DFT results

CaBeS4 in P21/c by PBE -> atomic volume 18.7 Å³/atom
intermetallic RhCu in Cmmm by MACE-MPA-0 (machine-learned potential) -> atomic volume 13.5 Å³/atom
AgAuSe (silver gold selenide) in Fddd by PBEsol -> atomic volume 21.9 Å³/atom
intermetallic TaNbCo<sub>4</sub> in P-6m2, treated as non-magnetic by PBE -> atomic volume 12.6 Å³/atom
intermetallic Fe<sub>2</sub>Co<sub>3</sub>Ni in Cm, +2.25% equibiaxial strain in (100) by EAM (force field) -> atomic volume 11.5 Å³/atom
Sc3InN4 in R-3m, -0.75% uniaxial strain along [1-100] by WC -> atomic volume 11.6 Å³/atom
HfTiWN<sub>3</sub> (hafnium titanium tungsten nitride) in P3m1 by PBE -> atomic volume 10.4 Å³/atom
Au4InAg in R3, +1% biaxial strain in the (0001) plane by PBEsol -> atomic volume 17.8 Å³/atom
SiC in C2/c by r2SCAN -> atomic volume 10.3 Å³/atom [measured: SiC (R3m): volume = 10.36 Å³/atom (diffraction)]
Hg<sub>4</sub>As (mercury arsenide) in R-3m by PET-OMat-S (machine-learned potential) (remark: doubtful: it relaxed to a cell whose proportions differ from the given one's by over 8%) -> atomic volume 25.8 Å³/atom
body-centered cubic Ta, +4.5% equibiaxial strain in (110) by PET-OMat-S (machine-learned potential) -> atomic volume 18.9 Å³/atom [measured: unstrained Ta (Im-3m): volume = 18.06 Å³/atom (diffraction)]
RbBSe<sub>3</sub> in P2<sub>1</sub>/c by PBE -> atomic volume 29.2 Å³/atom [measured: volume = 26.77 Å³/atom (diffraction)]
intermetallic Pt<sub>2</sub>CuAl in P4/mmm, +1.5% axial strain in the [110] direction by MACE-MPA-0 (machine-learned potential) -> atomic volume 14.2 Å³/atom
orthorhombic SnSrO<sub>3</sub> in Pnma by PET-OMat-S (machine-learned potential) -> atomic volume 13.8 Å³/atom [measured: volume = 13.07 Å³/atom (diffraction)]
Ta<sub>2</sub>NbC<sub>3</sub> (tantalum niobium carbide) in I4/mmm by PBEsol -> atomic volume 11.0 Å³/atom
SiSn in R3m, -0.75% axial strain in the [11-20] direction by MACE-MPA-0 (machine-learned potential) -> atomic volume 27.4 Å³/atom
Zn<sub>5</sub>PbSeTe<sub>5</sub> in P3m1 by PBE -> atomic volume 30.9 Å³/atom
ZnCdSeTe in Pmm2, +2% uniaxial strain along [010] by PBE+D4 -> atomic volume 28.9 Å³/atom
Sc3InAlN5 in Cm, +1.2% biaxial strain in the (100) plane by PBE -> atomic volume 11.5 Å³/atom
FeSr<sub>2</sub>B<sub>6</sub>O<sub>12</sub> in P-1 by PBE+U -> atomic volume 11.3 Å³/atom
In<sub>3</sub>AlO<sub>6</sub> (indium aluminum oxide) in R3 by PBEsol -> atomic volume 11.6 Å³/atom
CrHfCN in R3m by MACE-MPA-0 (machine-learned potential) -> atomic volume 10.0 Å³/atom
intermetallic SrTl in Pm-3m by r2SCAN -> atomic volume 33.7 Å³/atom [measured: volume = 32.58 Å³/atom (diffraction)]
intermetallic Eu<sub>4</sub>Sm<sub>5</sub>Ga<sub>4</sub> in I4/m by PBE+U -> atomic volume 30.2 Å³/atom